| Formula | Symmetry | Theory | Remark | Formation enthalpy [eV/atom] | lab value |
|---|---|---|---|---|---|
| W5Ag3 | Cmm2, no. 35 | PET-OMat-S (machine-learned potential) | - | 0.34 | - |
| TiAlCo2 | P4/mmm | RPA@PBEsol | doubtful: it includes the strain energy of another functional's geometry | -0.45 | TiAlCo2 (Fm-3m): formation enthalpy = -220 kJ/mol, or -0.57 eV/atom (powder, 298 K, high-temperature direct synthesis calorimetry) |